{"compound": "Ba1 S5 Sn2", "space_group": "Pccn", "method": "vdW-DF2", "lattice constant a [Å]": 6.930, "lattice constant b [Å]": 11.100, "lattice constant c [Å]": 11.743, "experiment": "a = 6.674, b = 10.607, c = 11.394 Å (293 K, diffraction, on the paper's own axes)"}
{"compound": "Nb2CAs MAX phase", "method": "HSE", "bulk modulus [GPa]": 230, "experiment": "bulk modulus = 224 GPa (295 K, synchrotron X-ray diffraction in a diamond anvil cell to 41 GPa)"}
{"compound": "boron carbide", "space_group": "Cm", "method": "HSEsol", "electronic permittivity": 6.54}
{"compound": "Sr2SnS3F2", "space_group": "Pnma", "method": "r²SCAN+D3", "lattice constant a [Å]": 5.929, "lattice constant b [Å]": 18.824, "lattice constant c [Å]": 5.923, "experiment": "a = 5.936, b = 18.842, c = 5.949 Å (diffraction, on the paper's own axes)"}
{"compound": "GdScO3", "space_group": "Pnma", "method": "B3LYP", "theoretical band gap [eV]": 6.3}
{"compound": "CsCl-type rhodium aluminide", "method": "PET-OMat (a learned potential that was trained on PBE), at its own relaxed structure and not DFT's", "energy of formation [eV/atom]": -1.1, "experiment": "formation enthalpy = -212.7 kJ/mol (powder, direct synthesis calorimetry)"}
{"compound": "monazite-type cerium(III) phosphate", "method": "HSE", "theoretical band gap [eV]": 4.6}
{"compound": "delta-erbium sesquisulfide", "space_group": "P21/m", "system": "on the r2SCAN structure", "method": "mTASK", "remark": "4f levels left out", "theoretical least direct gap [eV]": 2.81, "experiment": "band gap = 2.58 eV (monoclinic, single crystal)"}